Calculated properties

- antiperovskite Sr3PbO (space group Pm-3m, #221): MACE-MPA-0 (machine-learned potential) formation energy from the elements -1.52 eV atom⁻¹
- NbWS4 (space group Cm, #8), 2D sheet, number of layers: 1: PBE+D3(BJ) work function φ 5.91 eV
- (100) LaSi2NbO8 surface (space group I-4m2, #119), d_slab = 3.5 Å: GGA-PBE surface energy 0.70 J/m²
- (100) TiNiSi2 surface (space group Pmn21, #31), d_slab = 5.7 Å: GGA-PBE work function φ 4.42 eV
- CuAl3 (space group Pm-3m), (111) surface, 6.7 Å film: EAM (force field) surface energy 1.09 J/m²
- AlB2N2P (space group Cm, #8), neutral v_N (next to 2 B), 36 atoms/cell: r2SCAN+D3(BJ) theoretical max. energy gap near E_F 0.522 eV, theoretical ε(lowest unoccupied) − ε(highest occupied) 0.000 eV
- AgSbTe2 (space group R-3m), neutral Te-on-Ag antisite, 28-atom cell, from the pure elements: PET-OMat-S (machine-learned potential) formation energy E_f 0.45 eV
- Mg2SnZn3S3Se3 (space group P31m), (10-10) surface, 18.1 Å film: LDA theoretical direct band gap 1.202 eV
- CrAs (space group Pnma), (100) surface, 8.4 Å film: GGA-PBEsol theoretical band gap 0.00 eV [measured: bulk CrAs (Pnma): band gap = 0 eV (a metal, no gap)]
- TaWTe4 (space group P-6m2, #187), I_Te (next to 3 W), x_I = 25%: rev-vdW-DF2 unit-cell parameter a 3.619 Å, c 13.77 Å, mean dopant-site bond length (CN = 3) 2.826 Å, per-atom volume change ΔV/V_0 -0.644 %
- Ga2TeSe (space group P63mc), neutral Se vacancy, 32-atom cell, from the pure elements: PBE+D3 (remark: doubtful: it includes the strain energy of another functional's geometry) formation energy E_f 3.08 eV
- PdNiGeSi (space group Pmc21), (010) surface, 11.8 Å film: LDA average nearest-neighbor distance ⟨d_NN⟩ 2.332 Å, film thickness (nucleus to nucleus) 10.46 Å, shortest interatomic distance 2.300 Å
- MgZnSSe (space group P3m1), (11-20) surface, 16.1 Å film: GGA-PBE surface energy 0.29 J/m²
- TiN (space group I4/mmm, #139), at a (001) biaxial strain of -4.5%: LDA DOS within ~0.4 eV of E_F 0.352 states/eV per atom
- Ge7Si5 (space group Cm, #8), neutral Ge_i, supercell of 36 atoms, under germanium-rich conditions: AM05 (remark: doubtful: it includes the strain energy of another functional's geometry) formation energy E_f 3.23 eV
- (11-20) Si3CGe2 surface (space group P3m1, #156), d_slab = 5.4 Å: SevenNet-0 (machine-learned potential) surface energy 0.49 J/m²